Calculated properties

sinoite (disilicon dinitride oxide), (010)-oriented surface, 11.1 Å film by MS2 (remark: doubtful: it includes the strain energy of another functional's geometry) -> E$_{surf}$ 2.23 J m-2
RuCoZnGe in F$\bar{4}$3m, (110)-oriented surface, 6.2 Å film by PBEsol -> E$_{surf}$ 1.81 J m-2
HfO2 in P42/nmc, N substituting for O, under +1% of biaxial strain in the (001) plane, 25% N by LDA (remark: doubtful) -> net μ$_{spin}$ per cell 0.260 Bohr magnetons, maximum local spin moment 0.066 Bohr magnetons
Sc$_{2}$GaN$_{3}$ in P$\bar{3}$m1, (10$\bar{1}$0)-oriented surface, 8.1 Å film by SevenNet-0 (machine-learned potential) -> E$_{surf}$ 2.30 J m-2
LiFe6Ge4 in R-3m, (0001) surface, 19.1 Å film by r2SCAN+rVV10 (remark: doubtful: it includes the strain energy of another functional's geometry) -> E$_{surf}$ 1.73 J m-2
InGaNAs in R3m, neutral Ga interstitial, under -1% of biaxial strain in the (0001) plane (on the ordered crystal's own axes), 28-atom cell, from the pure elements by PET-MAD-S 1.6 (machine-learned potential) -> ΔE$_{f}$ 3.03 eV
Ga6P5As in C2, (100) surface, 17.6 Å film by HSE06@PBE -> electron affinity χ 3.94 eV
Sn2Si5Ge in P3m1 by GFN1-xTB (tight binding) -> atomic volume 24.7 A^3/atom
rock-salt calcium selenide in Fm$\bar{3}$m, (001)-oriented surface, 14.7 Å film by r2SCAN -> average nearest-neighbour interatomic distance 2.943 Å, film thickness measured between the outermost atomic centers 11.99 Å, minimum interatomic distance 2.901 Å
lautite (CuAsS) in Pnma, (100)-oriented surface, 22.9 Å film by PBE -> E$_{surf}$ 0.33 J m-2
SrCaPCl in P4/mmm, (110)-oriented surface, 9.1 Å film by revPBE+D3(BJ) -> calculated E$_{g}$ 1.18 eV
NaLiTaNbO$_{6}$ in R3 by PBE -> CBM effective mass 1.17 m_e
Ta$_{2}$NbVO$_{8}$ in C222 by SevenNet-0 (machine-learned potential) -> isotropic shear modulus μ (Hill approximation) 29.40 GPa, Young's modulus (Voigt–Reuss–Hill average) 82.18 GPa, highest Gamma-point phonon wavenumber of the calculated cell 695.3 cm^-1, ν$_{VRH}$ 0.398, longitudinal wave velocity of the polycrystalline aggregate 5.120 km s⁻¹, transverse wave speed c$_{T}$ in a polycrystalline solid 2.111 km s⁻¹
MgCd$_{2}$ZnS$_{4}$ in P3m1, (11$\bar{2}$0)-oriented surface, 8.0 Å film by MACE-MPA-0 (machine-learned potential) -> E$_{surf}$ 0.32 J m-2
Cd$_{2}$AlCr$_{3}$S$_{8}$ in R$\bar{3}$m by WC (remark: doubtful: it includes the strain energy of another functional's geometry) -> mixing energy relative to CdCr$_{2}$S$_{4}$ and CdAl$_{2}$S$_{4}$ in the Fd$\bar{3}$m structure -1.604 meV per atom
MoGeSi in P2$_{1}$/m by PET-OMAD-S (machine-learned potential) -> atomic volume 14.7 A^3/atom
beta-Ge3N4 in P63/m, (0001) surface, 6.2 Å film by PBE+D3 -> electron affinity χ 5.11 eV
A-type lutetium oxide, (10$\bar{1}$1)-oriented surface, 10.9 Å film by PBE -> IP 2.10 eV
SnSSe in P$\bar{3}$m1 by WC -> calculated largest eigenvalue gap in the neighborhood of the Fermi level 0.643 eV, calculated HOMO-LUMO gap 0.643 eV [measured: SnSSe (alloy, P-3m1): band gap 1.59 eV (nanostructure, diffuse reflectance)]
PbSnTe$_{2}$ in R$\bar{3}$m, neutral point defect $\mathrm{Pb_{Te}}$, 28-atom cell by PBEsol -> calculated HOMO-LUMO gap 0.000 eV
Ni (nickel), (111)-oriented surface, 8.1 Å film by LDA -> vacuum work function 5.14 eV [measured: work function 5.24 eV (single crystal, (111) face, recommended from several methods)]
MgZn2-type W$_{2}$Ni$_{3}$Si, (10$\bar{1}$0)-oriented surface, 8.2 Å film by SevenNet-l3i5 (machine-learned potential) -> E$_{surf}$ 3.20 J m-2
MoS$_{2}$ (molybdenum disulfide), 2D slab by PBEsol -> IP 5.99 eV
GaAl$_{3}$O$_{6}$ in R3, point defect $\mathrm{N_{O}}$ (site 1 of 2), 1 in 24 by HSE06@PBE -> calculated largest eigenvalue gap in the neighborhood of the Fermi level 3.148 eV, calculated HOMO-LUMO gap 2.717 eV, net μ$_{spin}$ per cell 1 Bohr magnetons, maximum local spin moment 0.265 Bohr magnetons [measured: GaAl3O6 (alloy, R-3c): band gap 7.88 eV (film, XPS energy-loss onset)]
SnSb$_{2}$Te$_{4}$ in R$\bar{3}$m, 2D slab, 2 layers by rev-vdW-DF2 -> IP 4.87 eV
CoSn2 in I4/mcm, (101) surface, 8.2 Å film by PBE -> mean density of states in a window of roughly ±0.2 eV centred on E$_{F}$ 0.698 states/eV per atom
SiC (silicon carbide) in P6$_{3}$/mmc, (11$\bar{2}$0)-oriented surface, 8.6 Å film by PET-OMat-S (machine-learned potential) -> E$_{surf}$ 2.52 J m-2 [measured: SiC (phase not stated): mean surface energy 2.8 J/m² (ceramic)]
MgNiH$_{3}$ in Pm$\bar{3}$m by MACE-MPA-0 (machine-learned potential) -> atomic volume 7.4 A^3/atom
epsilon-iron, (0001)-oriented surface, 5.8 Å film by LDA (remark: doubtful) -> vacuum work function 5.05 eV [measured: Fe (Im-3m): work function 4.4 eV (photoelectric)]
InGaZnO$_{4}$ (IGZO) in R3m by MACE-MPA-0 (machine-learned potential) -> atomic volume 12.2 A^3/atom
TaMoSSe3 in P3m1, As substituting for Se (site 2 of 3), under +1% of biaxial strain in the (0001) plane, 8.33% As by rev-vdW-DF2 -> mean density of states in a window of roughly ±0.4 eV centred on E$_{F}$ 0.415 states/eV per atom
NbW2 in Fmmm, (010) surface, 6.8 Å film by PET-OMat-S (machine-learned potential) -> E$_{surf}$ 2.91 J m-2